compound & symmetry & system & functional & remark & result & experiment \\
\hline
hexagonal BaSrMg$_4$Ag$_6$ & P6/mmm & - & r2SCAN & - & atomic volume 23 A^3/atom & - \\
monoclinic Ag$_2$Ga$_2$S$_3$Se & C2 & - & HSE06 & - & atomic volume 23 A^3/atom & - \\
RuLaSr$_2$O$_6$ & P-1 & - & r2SCAN & not the ground state & density ρ 5.758 g/cm^3; mean distance to the closest neighbouring atom 2.116 Å; lattice constant a 5.800 Å; lattice constant b 5.875 Å; c-axis lattice parameter 5.990 Å; mean distance between the strontium site and the 12 closest atoms 2.995 Å & - \\
tetragonal SrAl$_2$S$_4$ & I422 & - & r2SCAN & - & softest optical mode frequency at q = 0 (negative if unstable) 63.30 cm^-1; one-third of the trace of the high-frequency dielectric tensor 4.230; n$_{avg}$ (long-wavelength limit, mean over directions) 2.057; linear birefringence (e-ray index minus o-ray index) 0.104 & - \\
rhombohedral Cu$_3$NbSeTe$_3$ & R3m & - & PBEsol & - & θ$_D$^el 224.4 K & - \\
trigonal LaIn$_2$NC$_2$ & P$\bar{3}$m1 & - & PBEsol & - & atomic volume 15 A^3/atom & - \\
cubic Ti$_3$Ir & Fm$\bar{3}$m & - & MACE-MPA-0 (machine-learned potential) & - & softest optical mode frequency at q = 0 (negative if unstable) 137.2 cm^-1 & - \\
zinc-blende MgTe & - & -2% isotropic strain within the (111) plane & GLLB-SC & - & calculated band gap E$_g$ 4.4 eV & unstrained MgTe (F-43m): band gap 3.6 eV \\
tetragonal Ti$_2$InSb$_3$ & P$\bar{4}$m2 & - & PBEsol & - & C$_{33}$ 179.6 GPa; C$_{44}$ 49.55 GPa; direction-averaged ω$_p$ 3.309 eV; Drude plasma frequency for light polarized in the basal plane 3.824 eV; bare c-axis plasma frequency ω$_p$,c 1.897 eV; direction-averaged ρλ 20.36 10⁻¹⁶ Ω m² & - \\
orthorhombic Ga$_2$BP$_3$ & Imm2 & - & HISS & - & calculated band gap E$_g$ 1.8 eV & - \\
trigonal Ga$_6$P$_2$AsSb$_3$ & P3m1 & ε_[0001] = +3.6%, uniaxial & r2SCAN & - & atomic volume 25 A^3/atom & - \\
TiMo2Si2C5 & R3m & - & r2SCAN+SOC & - & atomic volume 12 A^3/atom & - \\